wurtzite tin monocarbide in P63mc, biaxial ε_∥ = +0.75%, (0001) plane by PBE0@PBE → theoretical E_gap 2.10 eV
Ru2Rh3CoAl6 in Pmmm, uniaxial strain ε = -3% along [001] by DFT (PBE) → mean density of states in a window of roughly ±0.4 eV centred on E_F 0.333 states/eV per atom, ΔE vs. the undeformed cell 11.15 meV per atom, axial stress under uniaxial loading (tensile positive) -8.956 GPa
Ta3VO10 in Pm by GLLB-SC → theoretical min. direct gap 2.884 eV
AuIn2 in P-3m1 by DFT (PBEsol) → mean atomic volume 22.5 A^3/atom [experiment: AuIn2 (Fm-3m): volume = 22.91 Å³/atom (diffraction)]
MoRu in P-6m2, biaxial ε_∥ = +1.6%, (0001) plane by PET-MAD-S 1.6 (machine-learned potential) (remark: without LO-TO splitting) → highest optical phonon frequency at Γ 154 cm^-1
aluminium orthophosphate in P21 by DFT (PBEsol) → enthalpy of formation -2.73 eV per atom [experiment: AlPO4 (berlinite, P3121): formation enthalpy = -1692 kJ/mol (298 K)]
divanadium nitride in P-3m1 by DFT (PBE) (remark: without LO-TO splitting) → highest optical phonon frequency at Γ 603 cm^-1
Al2AsPO8 in I-4, (001) biaxial strain, ε_∥ = +2.4%, ε_⊥ = 0 by DFT (PBE) → theoretical min. direct gap 4.641 eV
nevskite (bismuth monoselenide), biaxial ε_∥ = -1.5%, (0001) plane by revPBE+D3(BJ) → theoretical E_gap 0.00 eV
HfVSe2Te2, sheet by HSE03 → theoretical E_gap 0.00 eV
In2GaAlN4 in Cm, uniaxial strain ε = +1.5% along [100] by PET-OMat-S (machine-learned potential) → ΔE vs. the undeformed cell 2.496 meV per atom, axial stress under uniaxial loading (tensile positive) 3.936 GPa
MgCd2SeTe2 in P3m1, uniaxial strain ε = -1.6% along [1-100] by DFT (PBEsol) → ΔE vs. the undeformed cell 1.109 meV per atom, axial stress under uniaxial loading (tensile positive) -0.644 GPa
palladium(II) metaarsenate in P-31m by MS2 → mean density of states in a window of roughly ±0.2 eV centred on E_F 0.439 states/eV per atom
Ru5Pt in Pmmn by DFT (PBEsol) → theoretical E_gap 0.00 eV
Pb2HfTiO6 in P4mm by revPBE (remark: doubtful: it includes the strain energy of another functional's geometry) → enthalpy of formation -2.25 eV per atom
IrO2, sheet, +0.5% biaxial strain in its plane by r2SCAN meta-GGA → mean density of states in a window of roughly ±0.2 eV centred on E_F 0.857 states/eV per atom, ΔE vs. the undeformed cell 1.003 meV per atom, mean in-plane 2D stress (positive = tensile) 1.059 N/m
Pt3Ag5 in Pm by EAM (force field) (remark: without LO-TO splitting) → highest optical phonon frequency at Γ 190 cm^-1
CdBeSSe in P3m1 by PBE0 → theoretical min. direct gap 2.760 eV
Sn3SSe5 in P3m1, biaxial ε_∥ = +1%, (0001) plane by DFT-LDA → theoretical min. direct gap 0.480 eV [experiment: unstrained Sn3SSe5 (alloy, P-3m1): optical gap = 1.41 eV (300 K, piezoreflectance)]
Cd2GeSiO6 in R3, +2.4% uniaxial strain along [0001] by r²SCAN+rVV10 → ΔE vs. the undeformed cell 4.246 meV per atom, axial stress under uniaxial loading (tensile positive) 5.281 GPa
wurtzite gallium mononitride in P63mc, (0001) biaxial strain, ε_∥ = +1.5%, ε_⊥ = 0 by DFT (PBEsol) → minimum optical phonon frequency ω_min at the Γ point (imaginary modes negative) 139.7 cm^-1, mean clamped-ion dielectric constant 6.010, long-wavelength index of refraction (isotropic average) 2.452 [experiment: unstrained GaN (P63mc): refractive index = 2.29 (300 K, infrared); unstrained GaN (wurtzite, P63mc): electronic permittivity = 5.35 (high-frequency)]
TiOsSb in P31m by DFT (PBEsol) → density 11.18 g/cm^3, mean nearest-neighbour distance 2.548 angstrom, unit cell dimension a 6.556 angstrom, c lattice constant 4.309 angstrom, average nearest-neighbor distance at the 9-coordinate Sb site 2.804 angstrom
Al4P2AsSb in Cm, uniaxial strain ε = +1.5% along [010] by PET-OMAD-S (machine-learned potential) → mean atomic volume 23.1 A^3/atom
TiGe3O8 in Immm by vdW-DF-cx → directional harmonic mean hole mass ⟨1/m_h*⟩⁻¹ 1.500 m0
WSSe in Cm, uniaxial strain ε = +1.5% along [010] by HSE06@PBE → theoretical min. direct gap 1.940 eV [experiment: WSSe (alloy, P63/mmc): optical gap = 1.77 eV (1 layer, micro-photoluminescence peak)]
WReO6 in P4/mmm by revTPSS → N(E_F) 0.165 states/eV per atom
RuCoNi2Si8 in P4mm by r2SCAN meta-GGA (remark: doubtful: it includes the strain energy of another functional's geometry) → enthalpy of formation -0.38 eV per atom
ScAl3O6 in R3, biaxial ε_∥ = -1.5%, (0001) plane by DFT (PBEsol) → ΔE vs. the undeformed cell 7.111 meV per atom, avg. in-plane stress (+ = tension) -7.991 GPa
La2Au2GeIn in P3m1 by PET-MAD-S 1.6 (machine-learned potential) → B_0 73 GPa
Pb3Zr2O7 in I4/mmm by DFT (PBE) (remark: doubtful: it includes the strain energy of another functional's geometry) → enthalpy of formation -2.20 eV per atom
W3MoN4 in Pmm2, +0.8% biaxial strain in the (100) plane by optB88-vdW → mean density of states in a window of roughly ±0.2 eV centred on E_F 0.523 states/eV per atom
YScB2N4 in P2/m by PET-OMat-S (machine-learned potential) (remark: without LO-TO splitting) → highest optical phonon frequency at Γ 821 cm^-1